Simulation summary

We ran PET-OMat-S (machine-learned potential) on titanium manganese silicide (TiMnSi2) (#4) (-0.5% uniaxial strain along [001]) and found that its cell volume per atom is 13.3 Å³/atom.

When CaCdS2O8 (Amm2) (+1.2% uniaxial strain along [100]) is calculated with DFT-PBEsol, the cell volume per atom is 12.5 Å³/atom.

When TaSi2C2Sn (#156) is calculated with DFT-PBE, the DOS within ~0.2 eV of EF is 0.531 states/eV per atom.

When indium gallium arsenide (In2Ga3As5) (#160) (-0.75% biaxial strain in the (0001) plane) is calculated with DFT-PBEsol, the relative change in the (0001) interplanar spacing is 0.398 %.

We ran PET-OMAD-S (machine-learned potential) on a freestanding sheet of molybdenum(VI) oxide (MoO3) (+1.5% biaxial strain in its plane) and found that its elastic strain energy is 3.729 meV/atom and its mean in-plane 2D stress (positive = tensile) is 2.130 N/m.

We ran DFT-PBE on lanthanum scandium aluminum oxide (La2ScAl3O9) (#65) (on the lattice of La2YAl3O9) and found that its calculated minimum direct band gap is 2.387 eV.

When Pb3PtSe2Te2 (#6) is calculated with r2SCANh, the calculated minimum direct band gap is 0.897 eV.

We ran r2SCAN+rVV10 on MgCu2 (I4/mmm) and found that its DOS within ~0.2 eV of EF is 0.300 states/eV per atom and its ⟨vF⟩ is 10.97 10⁵ m/s.

We ran DFT-HSE06 on silver manganese oxide (Ag6MnO4) (#186) and found that its max. atomic spin moment ms is 1.859 Bohr magnetons.

Experiment gives unstrained SiO2 (amorphous, fused silica) a static permittivity of 4 (DC). We ran DFT-PBEsol on orthorhombic tridymite (silicon dioxide) (#20) (-0.75% biaxial strain in the (001) plane) and found that its static dielectric constant ε0 is 4.0.

When EuGeN2 (#156) (on the lattice of EuSiN2) is calculated with DFT-PBEsol (remark: doubtful), the DOS within ~0.2 eV of EF is 0.413 states/eV per atom and the spin polarisation of the electronic states near the Fermi level is 86.61 %.

We ran DFT-PBEsol on MgGeSi (#160) and found that its cell volume per atom is 19.9 Å³/atom.

We ran rev-vdW-DF2 on Hf2S2SeTe (P3m1) and found that its formation energy from the elements is -1.22 eV per atom.

When olivine lithium cobalt phosphate is calculated with PBE+U, the formation energy from the elements is -2.38 eV per atom.

We ran PBE+U on potassium sodium manganese oxide (KNaMnO3) (#63) and found that its lattice parameter a is 5.808 Å, its cell parameter along the b axis is 10.80 Å and its c-axis length is 5.513 Å.

Experimentally, unstrained Nb3Sn (Pm-3n) has a volume of 18.42 Å³/atom (diffraction). We ran SevenNet-l3i5 (machine-learned potential) on triniobium tin (Nb3Sn) (#221) (-1.5% biaxial strain in the (111) plane) and found that its cell volume per atom is 19.0 Å³/atom.

When cubic VPbO3 is calculated with r2SCAN+rVV10 (remark: doubtful), the max. atomic spin moment ms is 1.059 Bohr magnetons.

When a sheet of Sb2Te3 (+1% biaxial strain in its plane) is calculated with DFT-r2SCAN, the E_vac − E_VBM is 5.18 eV.

We ran DFT-PBEsol on Ga2AsCl (#31) (+1% biaxial strain in the (001) plane) and found that its lowest zone-center optical phonon frequency (negative if imaginary) is 46.01 cm-1.

When CsS2O6 (#227) is calculated with DFT-PBE (remark: without LO-TO splitting), the top zone-centre optical mode is 716 cm-1.

We ran LDA (VWN) on vanadium hafnium sulfide (VHfS4) (#12) and found that its net magnetic moment μ is 0.16 μ_B/atom.

We ran DFT-PBE on CoNiCu2 (P3m1) and found that its DOS within ~0.2 eV of EF is 0.661 states/eV per atom, its spin polarisation of the electronic states near the Fermi level is -35.22 % and its max. atomic spin moment ms is 1.690 Bohr magnetons.

When Al2InN3 (Cmc21) (-1.5% biaxial strain in the (001) plane) is calculated with PW91, the calculated band gap is 2.38 eV.

We ran DFT-PBEsol on B2 ScPt (Pm-3m) and found that its DOS within ~0.2 eV of EF is 0.586 states/eV per atom, its ⟨vF⟩ is 7.666 10⁵ m/s, its ħω_p (directional average) is 7.309 eV and its directionally averaged resistivity–mean free path product is 7.182 10⁻¹⁶ Ω m².